PBE run on ferroelectric LiNbO3 (space group R3c, rhombohedral), (11-20) surface, 10.3-Å-thick slab finished: electron affinity = 3.90 eV [measured: LiNbO3 (R3c): electron affinity = 1.5 eV]
WC run on SnZnS2, In-for-Sn substitution (In_Sn) in a sheet, with 11.1% indium (remark: doubtful) finished: electron affinity = 5.44 eV
LDA run on Ga3PAs2 (space group Imm2, orthorhombic), (010) surface, 18.0-Å-thick slab finished: electron affinity = 4.38 eV
HSE06@PBE run on Ta2O5 (space group Cmmm, orthorhombic), (100) surface, 7.7-Å-thick slab finished: electron affinity = 3.29 eV [measured: Ta2O5 (phase not stated): electron affinity = 3.3 eV]
PBE+D3(BJ) run on Ga3Al2Sb5 (space group I-4m2), (100) surface, 6.6 Å film finished: electron affinity = 4.45 eV
revTPSS run on MgSn3O4 (space group Pmm2, orthorhombic), nanosheet, 1-layer-thick film (remark: doubtful) finished: electron affinity = 2.67 eV
PBEsol run on HfSnO4 (space group Cmmm, orthorhombic), (100) surface, 6.8-Å-thick slab finished: electron affinity = 5.97 eV
PBE run on GaAs, (110) surface slab, ~8 Å thick finished: electron affinity = 3.89 eV
LDA run on zinc-blende ZnS (space group F-43m), (110) surface, 9.5 Å film finished: electron affinity = 3.93 eV [measured: electron affinity = 3.8 eV ((110) face, photoemission ionisation energy minus band gap)]
PBE run on double perovskite MgLa2TiO6, (010) surface, 11.3-Å-thick slab finished: electron affinity = 2.76 eV
rSCAN run on monoclinic GaAlO3 (space group C2/m, monoclinic), (100) surface, 11.8-Å-thick slab finished: electron affinity = 3.59 eV
PBEsol run on Ga2Al3PAs4 (space group I-4m2, tetragonal), (100) surface, 6.0-Å-thick slab finished: electron affinity = 5.08 eV
WC run on GaAlN2 (space group R3m, rhombohedral), (11-20) surface, 9.4-Å-thick slab finished: electron affinity = 3.65 eV
HSE06@PBE run on wurtzite MgTe, (10-10) surface, 4.0-Å-thick slab finished: electron affinity = 2.72 eV
LDA run on BiSbTe3, nanosheet finished: electron affinity = 4.53 eV
PBEsol run on SnGeO4 (space group Cmmm, orthorhombic), (010) surface, 6.6-Å-thick slab finished: electron affinity = 6.38 eV
HSE03 run on HfZrO4 (space group I4_1/a, tetragonal), (110) surface, 7.1-Å-thick slab finished: electron affinity = 1.75 eV
revTPSS run on GeSe2 (space group Fdd2, orthorhombic), (100) surface, 6.9-Å-thick slab finished: electron affinity = 4.18 eV
LDA run on diamond (C), (111) surface, 4.1 Å layer with hydrogen surface passivation finished: electron affinity = 1.29 eV
WC run on HAlO2, neutral O vacancy defect (Vac_O) (4-fold site) in a sheet, 32-atom simulation cell (remark: doubtful) finished: electron affinity = 0.66 eV
HSE06@PBE run on Ga2AlAsSb2 (space group Imm2, orthorhombic), (100) surface, 8.6-Å-thick slab finished: electron affinity = 3.95 eV
HSE06@PBE run on Ag4SeTe (space group Pc, monoclinic), (010) surface, 8.7-Å-thick slab finished: electron affinity = 4.23 eV
PBE+D3 run on BaHCl (space group P4/nmm), (100) surface, 4.4 Å film finished: electron affinity = 1.66 eV
PBE0@PBE run on BaMgC2O6 (space group R-3m, rhombohedral), (11-20) surface, 10.1-Å-thick slab finished: electron affinity = 1.61 eV
rSCAN run on Y2O3 (space group Pbcn, orthorhombic), (010) surface, 11.6-Å-thick slab finished: electron affinity = 2.37 eV [measured: Y2O3 (Ia-3): electron affinity = 1.84 eV]
HSEsol run on GaAlP2 (space group R3m), (11-20) surface, 9.6 Å film finished: electron affinity = 4.47 eV
PBE+D3(BJ) run on Al3PN2 (space group Cmc21), (110) surface, 10.1 Å film finished: electron affinity = 3.58 eV
HSE06 run on Cs2GeCl6, (111) surface slab, ~11 Å thick finished: electron affinity = 3.84 eV
PBE run on Hf2ZrSeS5, nanosheet finished: electron affinity = 5.32 eV
revTPSS run on wurtzite AlP (space group P6_3mc, hexagonal), (11-20) surface, 9.7-Å-thick slab finished: electron affinity = 3.83 eV
PBEsol run on 4H-SiC (space group P63mc), (10-10) surface, 8.0 Å film, hydrogen-capped finished: electron affinity = 2.37 eV
optB88-vdW run on ScGaAlN3 (space group Imm2, orthorhombic), (010) surface, 4.4-Å-thick slab finished: electron affinity = 2.65 eV